DFT results

compound, symmetry, theory, V/N [Å³ per atom], experiment
Au2Bi2O2SeS, Imma, GGA-PBEsol, 18.6, -
AgF, P63/mmc, r2SCAN+SOC, 14.2, AgF (Fm-3m): volume 14.89 Å³/atom (diffraction)
Li2ZnGeO4, Pmn21, GGA-PBEsol, 10.7, -
Bi2In2Sb2Te9, Cm, r2SCAN+D3(BJ), 33.1, -
Ta3Nb2Fe, Cmmm, GGA-PBEsol, 16.3, -
Au4Ag, C2/m, r²SCAN, 17.5, -
Mg3BePo4, P-43m, r²SCAN, 33.7, -
ZnWSe4, Pnc2, PET-OMat-S (machine-learned potential), 22.1, -
Ba4N2FBr, C2/m, GGA-PBEsol, 25.1, -
AgAlSe2, P3m1, GGA-PBEsol, 20.9, AgAlSe2 (I-42d): volume 23.83 Å³/atom (diffraction)
V2OH4, C2/m, HISS, 6.7, -
Ti5WRu6, Immm, PET-OMat-S (machine-learned potential), 14.7, -
VW2, I4/mmm, PET-OMat-S (machine-learned potential), 15.2, -
half-Heusler LiMgAs, -, PBEsol+D3, 19.0, -
Cs4Bi2O5, Cm, GGA-PBEsol, 27.6, -
Lu4SnGeTe2, I-4, r²SCAN, 37.4, -
CaY2Au3, P4/mmm, GGA-PBEsol, 22.6, -
Al6As5P, Cm, DFT-LDA, 22.0, -
Bi2SSeTe, Pm, PET-OMat-S+D3(BJ) (machine-learned potential), 29.2, -
Mn3Fe4, I4/mmm, MEAM (force field), 12.0, -
AuAgIn4, P4/mmm, r²SCAN, 23.8, -
KHI2, I4/mcm, r²SCAN, 34.9, -
ordered Sr0.5Ca0.5Te2, P4/nbm, r²SCAN, 33.4, -
Ti8MnFe5Pd2, I4/mmm, GGA-PBEsol, 13.2, -